Calculated properties

crystal & symmetry & system & functional & remark & calculated band gap [eV] & experiment \\
\hline
Al$_3$PtWTi & Amm2, #38 & uniaxially strained by -1% along [010] & PBEsol+DMFT & - & 0.00 & - \\
MoP (molybdenum phosphide) & P$\bar{6}$m2, #187 & (11$\bar{2}$0)-plane biaxial strain: +2%, cell clamped out of plane & HSE06 hybrid DFT & - & 0.00 & unstrained MoP (P-6m2): band gap = 0 eV (a metal, no gap) \\
RuLaSrBaO$_6$ & R3, #146 & - & DFT (PBEsol) & not the ground state & 0.22 & - \\
GaCu$_2$Ti & P4/mmm, #123 & - & r2SCAN meta-GGA & - & 0.00 & - \\
In2TeSe & Cm & - & HISS+SOC & - & 1.34 & - \\
TiGeO$_4$ & I4$_1$/a, #88 & - & PBEsol+DMFT & - & 3.91 & - \\
H4NF & P63mc & at 6 GPa & DFT-LDA & - & 6.18 & - \\
PbTiO$_3$ (lead titanium oxide) & P2$_1$/m, #11 & (100) plane strained biaxially by +3% & DD-PBE0+SOC & - & 4.28 & - \\